compound; symmetry; measured; method; volume [Å3/atom]
Ba2 Sn1 Te3; C2/c; -; r2SCAN+rVV10; 40.2
Au3 Pd2 Y3; P6̄2m; -; r2SCAN+rVV10; 20.9
Be1 Cu2 S4 Sn1; I4̄; -; r2SCAN+rVV10; 18.2
Hg2 S3 Zn1; Cmc2₁; -; HSEsol; 22.9
CsPN2; Cmce; -; DFT (r2SCAN); 18.2
Ge3 O12 Sb4; I4̄3d; -; HSEsol; 15.0
Au1 Y1 Zn4; P6̄m2; -; DFT (r2SCAN); 17.3
quadruple perovskite AgCu₃V₄O₁₂; -; volume 9.64 Å³/atom (300 K, diffraction); r2SCAN+U; 9.6
dysprosium indate; Pnma; -; hybrid DFT (HSE06); 12.9
Br5 Cs2 Sb1; I4mm; -; r2SCANh; 41.4
B1 K1 O8 P2 Sr1; Cc; -; DFT (r2SCAN); 13.7
Cu2 Li1 O2; Pnma; -; DFT (r2SCAN); 10.0
In5 Na1 S8; R3̄m; -; r2SCAN+rVV10; 22.8
gallium(II) bromide; Pnna; -; hybrid DFT (HSE06); 36.9
beta-tellurium(VI) oxide; -; volume 11.35 Å³/atom (diffraction); DFT (r2SCAN); 11.5
Sm3Mg4Ga4; Immm; -; DFT (r2SCAN); 22.4
Cu2 Hg1 S4 Si1; I4̄2m; -; hybrid DFT (HSE06); 19.5
AuInSe2; I-42d; -; DFT (r2SCAN); 27.6
Ba1 Cu10 La1; Pmmm; -; DFT (r2SCAN); 16.1
Pd1 Sc2; Fd3̄m; -; r2SCAN+rVV10; 19.9
Cu2 Ga1 Hf1; P6₃/mmc; -; DFT (PBEsol); 14.6
ferrous oxide; C2/c; FeO (R-3m): volume 10.05 Å³/atom (10 K, diffraction); hybrid DFT (HSE06); 10.2
silicon diphosphate; P6₃/m; SiP2O7 (P21/c): volume 11.01 Å³/atom (diffraction); r2SCAN+rVV10; 11.4
dithorium triselenide; Pnma; -; DFT (r2SCAN); 26.5
AlTa2O6; Cmmm; -; r2SCANh; 10.7
F5 Te1 Tl1; Pnma; volume 17.93 Å³/atom (diffraction); r2SCAN+rVV10; 16.7
Cu2 K1 S4 Ta1; Ama2; -; DFT (r2SCAN); 23.7
N1 Ti3 Tl1; Cmcm; -; DFT (r2SCAN); 15.2
Ba1 Ni2 O15 Sc8; Cmc2₁; -; r2SCAN+U; 12.0
α-nickel(II) molybdate; -; -; DFT (r2SCAN); 12.1
S6 Sc1 Y3; R3; -; DFT (r2SCAN); 24.3
MgZn2Se3; Cmc21; -; DFT (r2SCAN); 23.9